We ran r²SCAN on Ca2PtRhSi2 (space group P21/m, #11) ((001)-plane biaxial strain: -1.5%) and found that its density of states within about 0.4 eV of the Fermi level is 0.512 states/eV per atom, its energy relative to the unstrained cell is 3.828 meV/atom and its mean in-plane stress, positive in tension is -1.998 GPa.
We ran r²SCAN on SrCa2Pt9 (space group R-3m, #166) and found that its density of states within about 0.4 eV of the Fermi level is 0.533 states/eV per atom.
When Cs4CrGeBr12 (space group R-3m, #166) (uniaxially strained by +3% along [0001]) is calculated with LDA, the density of states within about 0.4 eV of the Fermi level is 0.766 states/eV per atom, the spin polarisation near the Fermi level is 29.34 % and the largest spin moment on one atom is 2.356 μB.
When Mg3Y2CuAu (space group C2, #5) (C2-type ordering) is calculated with PBEsol, the density of states within about 0.4 eV of the Fermi level is 0.627 states/eV per atom and the energy relative to the Amm2 order is 4.482 meV/atom.
In experiments on VMoO5 (P4/n), the ordered moment is 0.41 μB (for V, 2 K, neutron powder diffraction). When VMoO5 (space group P4/n) is calculated with PBEsol, the density of states within about 0.4 eV of the Fermi level is 0.249 states/eV per atom, the spin polarisation near the Fermi level is 23.06 % and the largest spin moment on one atom is 0.541 μB.
We ran r²SCAN on FeCu2Zn (space group P4/mmm, #123) (remark: doubtful: the run may have ended in a false, metastable or unconverged electronic or spin state) and found that its density of states within about 0.4 eV of the Fermi level is 0.841 states/eV per atom and its largest spin moment on one atom is 2.709 μB.
We ran PBEsol on BaRuPtO6 (space group P-31c, #163) and found that its density of states within about 0.4 eV of the Fermi level is 0.442 states/eV per atom, its spin polarisation near the Fermi level is 38.08 % and its largest spin moment on one atom is 1.236 μB.
We ran WC on SrCa2Pd9 (space group R-3m, #166) (remark: doubtful: the average over energy may be far from the value at the Fermi level itself, and can even change the other way) and found that its density of states within about 0.4 eV of the Fermi level is 0.635 states/eV per atom.
When HfZrV6Ge4 (space group Amm2) (-1.2% biaxial strain in the (001) plane) is calculated with PBEsol (remark: doubtful: the average over energy may be far from the value at the Fermi level itself, and can even change the other way), the density of states within about 0.4 eV of the Fermi level is 0.548 states/eV per atom.
We ran rVV10 on C8H24Cl2AuN4O8 (space group P-1, #2) and found that its density of states within about 0.4 eV of the Fermi level is 0.060 states/eV per atom.
We ran PBEsol on Ag2InSbSe4 (space group Cmme) and found that its density of states within about 0.4 eV of the Fermi level is 0.276 states/eV per atom.
We ran WC on Sn3Pb3C4Ge2 (space group Pmm2, #25) ([100] axis strained by -3%, remaining dimensions unchanged) and found that its density of states within about 0.4 eV of the Fermi level is 0.158 states/eV per atom.
We ran r²SCAN on CuAsN2 (space group P1, #1) and found that its density of states within about 0.4 eV of the Fermi level is 0.431 states/eV per atom and its energy relative to the I-42d order is 184.0 meV/atom.
When alpha-TiPd is calculated with BLYP, the density of states within about 0.4 eV of the Fermi level is 1.226 states/eV per atom.
When BaMg6Ag2Au2 (space group Amm2, #38) is calculated with PBEsol, the density of states within about 0.4 eV of the Fermi level is 0.510 states/eV per atom.
We ran PBEsol on In3AuAl2Sb6 (space group Pmm2, #25) and found that its density of states within about 0.4 eV of the Fermi level is 0.357 states/eV per atom.
We ran LAK on NbPtAg3Pd (space group Pm, #6) (Pm-type ordering) and found that its density of states within about 0.4 eV of the Fermi level is 0.603 states/eV per atom.
When MnGa2Al6 (space group P-62c, #190) is calculated with SOGGA, the density of states within about 0.4 eV of the Fermi level is 0.320 states/eV per atom and the energy relative to the P-62m order with 0% unlike pairs is 56.24 meV/atom.
We ran LDA on Ni8SbP2 (space group C2/m, #12) and found that its density of states within about 0.4 eV of the Fermi level is 0.551 states/eV per atom.
When Hf4FeGa (space group P4/mcc, #124) is calculated with LDA, the density of states within about 0.4 eV of the Fermi level is 1.102 states/eV per atom.
We ran PBEsol on Sc3TiP2 (space group P63/mmc) (at 6 GPa) and found that its density of states within about 0.4 eV of the Fermi level is 0.790 states/eV per atom.
We ran MS-PBEl on La8Pd2Se2S3O (space group C2/m) (at 4.5 GPa) and found that its density of states within about 0.4 eV of the Fermi level is 0.567 states/eV per atom.
When Ti2WMoSe8 (space group Cm, #8) is calculated with r²SCAN+rVV10, the density of states within about 0.4 eV of the Fermi level is 0.521 states/eV per atom.
When TaMnSe5 (space group P21/m, #11) (↑↓↑↓ spin stacking of (010) planes) is calculated with vdW-DF-cx, the density of states within about 0.4 eV of the Fermi level is 0.331 states/eV per atom and the largest spin moment on one atom is 3.368 μB.